DFT results

We ran HSE06 hybrid DFT on high-pressure clinoenstatite (MgSiO3) (C2/c) and found that its volume is 10 Å³/atom. Experiment gives MgSiO3 (Pbca) a volume of 10.39 Å³/atom (diffraction).
We ran r2SCAN meta-GGA on Pt2CoAl3 (P4/mmm) (uniaxially strained by +1.5% along [110]) (remark: without LO-TO splitting) and found that its top optical phonon is 354 cm-1.
When Sr2Y2CuAgSe6 (Amm2) is calculated with GGA-PBEsol, the volume is 24 Å³/atom.
When Sn2Pb5Si (R3m) is calculated with DFT-LDA, the volume is 36 Å³/atom.
When Y4HfZr3Sb4 (C2/m) is calculated with GAM, the computed band gap is 0.0 eV.
We ran GAM on Si3C (P3m1) and found that its resistivity times mean free path, ρλ (in the basal plane) is 34.09 10⁻¹⁶ Ω m² and its resistivity times mean free path, ρλ (along c) is 61.77 10⁻¹⁶ Ω m².
When HgZn4SeTe4 (Cm) ((001) plane strained biaxially by +0.75%) is calculated with Stillinger-Weber (force field) (remark: without LO-TO splitting), the top optical phonon is 301 cm-1.
We ran DFT-LDA on ZrNbSn (I4/mmm) ((110) plane strained biaxially by +2%) and found that its volume is 21 Å³/atom.
When Na2LaBiTe3S (Pm) is calculated with PET-OMat-S (machine-learned potential), the transverse speed of sound in a polycrystal is 1.622 km/s and the elastic Debye temperature is 168.8 K.
When Ca2NiPd (Immm) is calculated with r²SCAN-L, the volume is 21 Å³/atom.
When V4SiTe8 (F-43m) is calculated with r2SCAN meta-GGA, the density of states within about 0.4 eV of the Fermi level is 0.444 states/eV per atom, the spin polarisation near the Fermi level is 81.80 % and the largest spin moment on one atom is 2.125 μB.
When MgZnCdBeSe4 (I-4) is calculated with r2SCAN meta-GGA, the mean electron mass is 0.18 m_e.
We ran PET-OMAD-S (machine-learned potential) on Ta3V3CN2 (P3m1) and found that its energy of formation is -0.8 eV/atom.
When Cd2Hg3S3Se2 (Imm2) ((001) plane strained biaxially by +2.4%) is calculated with GGA-PBEsol, the lowest optical phonon at the zone centre (negative if imaginary) is 23.75 cm⁻¹.
When SrZnO2 (strontium zinc oxide) (R-3m) (3 GPa) is calculated with GGA-PBEsol, the volume is 18 Å³/atom. Experimentally, SrZnO2 (Pnma) at ambient pressure has a volume of 13.90 Å³/atom (diffraction).
We ran r2SCAN meta-GGA on LaInF6 (Fm-3m) ((001) plane strained biaxially by +2%) and found that its energy relative to the unstrained cell is 10.24 meV/atom and its mean in-plane stress, positive in tension is 3.634 GPa.
When CuAlS2 (copper aluminum disulfide) (P3m1) is calculated with HSE06 hybrid DFT, the computed band gap is 2.4 eV. In the lab, CuAlS2 (chalcopyrite, I-42d) shows a band gap of 3.5 eV.
We ran r2SCAN meta-GGA on Sc3RuAg2 (P4/mmm) (+2% axial strain along [001] at fixed cross-section) and found that its mean distance to the nearest neighbour is 2.878 Å, its shortest distance from Ag to its first shell of neighbours is 2.974 Å and its longest distance from Ag to its first shell of neighbours is 3.713 Å.
We ran PBEsol+DMFT on LaCo2Ge2 (I4/mmm) and found that its largest lasting moment of a d shell in the paramagnet is 0.281 μB, its largest instantaneous moment of a d shell is 1.440 μB and its mass enhancement of the quasiparticles is 1.407.
We ran r2SCAN meta-GGA on Ta3Mn3Ir3Al2Tl (Imm2) and found that its mean distance from Tl to its 8 nearest neighbours is 2.738 Å.
When Zn2GaAl2 (I4/mmm) is calculated with r2SCAN meta-GGA, the resistivity times mean free path, ρλ (along c) is 15.98 10⁻¹⁶ Ω m².
We ran r2SCAN meta-GGA on WTa3C4 (Amm2) and found that its volume is 14 Å³/atom.
When TaCo2Al (Fm-3m) is calculated with HSE06 hybrid DFT (remark: without LO-TO splitting), the top optical phonon is 317 cm-1.
We ran r2SCAN meta-GGA on La2SeSCl2 (Pmn2_1) and found that its mean electronic relative permittivity is 5.990 and its long-wavelength refractive index (mean over directions) is 2.447.